DFT results

Task: estimate the rVV10 result for carbon dioxide (space group Cmce) (under 2 GPa pressure) (remark: without LO-TO splitting).
Answer: ω_max(Γ) 2304 1/cm
Experiment gives CO2 (alpha-CO2 (cubic), Pa-3) a highest zone-centre phonon of 2344 cm⁻¹ (film, 65 K, infrared transmission spectroscopy).

Task: estimate the MGGAC result for VCoGe (space group Pnma) ((001)-plane biaxial strain: -2.4%, cell clamped out of plane) (remark: doubtful: the average over energy may be far from the value at the Fermi level itself, and can even change the other way).
Answer: near-Fermi-level density of states (DOS, window half-width ≈ 0.4 eV) 0.681 states/eV per atom

Q: What does HSE give for SrTe3 (space group P-421m) (under 2 GPa pressure)?
A: The volume strain εV is -5.569 %.

Task: estimate the SevenNet-l3i5 (machine-learned potential) result for magnesium metaborate (space group I4/m).
Answer: B0 48 GPa